First-principles data

crystal  symmetry  case  lab value  functional  remark  ionization potential [eV]
MgZnBr4  C2/m  sheet, 2 layers  -  PBEsol+D3(BJ)  -  7.12
WMoTe4  Cm, monoclinic  isolated sheet, N = 3 layers  -  r2SCAN+D3(BJ)  doubtful  4.94
InAs  -  (110)-oriented slab, around 9 angstroms thick, outermost arsenic swapped out for antimony  -  PBE+D3  -  4.41
cubic diamond (C)  -  (111) slab, H-capped slab of thickness 22.6 Å  -  PBE+D3(BJ)  -  3.42
WMoS3Se  Pm, monoclinic  isolated sheet, thickness 1 layer  -  PBE+D3(BJ)  doubtful  5.84
PdSeS  Pca2_1, orthorhombic  (100) slab, 8.8-Å-thick slab  -  PBE  -  5.25
GeSiC  Imm2, orthorhombic  (010) slab, 3.4-Å-thick slab  -  PBE+D3(BJ)  -  3.86
Ga3P2As  I-4m2, tetragonal  (100) slab, 7.7-Å-thick slab  -  r2SCAN  -  5.42
Ge5SiP6  -  sheet  -  PBEsol  -  5.67
InGa2PAs2  I-4m2  (100) surface, 8.1 Å film  -  PBE  -  4.89
Bi2O2Se  I4/mmm, tetragonal  (101) slab, 3.7-Å-thick slab  Bi2O2Se (I4/mmm): ionisation energy = 5.1 eV (n-type, valence band level)  HSE06@PBE  -  5.70
Bi2Te3  R-3m, rhombohedral  isolated sheet, thickness 1 layer  Bi2Te3 (R-3m): ionisation energy = 5.3 eV (photoemission threshold)  HSE06@PBE  -  5.60
Ga3AlN3P  Cm  (010) surface, 6.7 Å film  -  rev-vdW-DF2  -  5.53
CdScInO4  R3m, rhombohedral  (11-20) slab, 8.7-Å-thick slab  -  PBE  -  5.48
CsReN2F2  C2/c, monoclinic  (001) slab, 12.2-Å-thick slab  -  PBE0@PBE  -  6.08
ZrO2  P42/nmc  (100) surface, 14.3 Å film  -  PBE0@PBE  -  7.31
rhombohedral MoS2  -  isolated sheet, N = 4 layers  MoS2 (2H monolayer, P63/mmc): ionisation energy = 6.02 eV (monolayer, UPS)  PBE  doubtful  5.32
In4Te3S  -  isolated sheet  -  LAK  doubtful  5.68
SnGeO4  P2_1/c, monoclinic  (001) slab, 10.2-Å-thick slab  -  PBEsol  -  7.29
Hg2P3Cl  C2/c, monoclinic  (001) slab, 11.2-Å-thick slab  -  PBE0@PBE  -  5.73
orthorhombic MgSiN2  Pna21  (010) surface, 16.2 Å film  -  PBEsol  -  5.54
zinc-blende BP  F-43m, cubic  (110) slab, 16.0-Å-thick slab  -  rev-vdW-DF2  -  5.69
InGaAlAs3  -  (010)-oriented slab, approximately 10 Å in thickness, {100}-oriented in the parent tetragonal frame, phosphorus in place of the outermost arsenic  -  HSE06@PBE  -  5.48
CsSbO2  C2/c, monoclinic  (001) slab, 9.4-Å-thick slab  -  PBEsol  -  4.37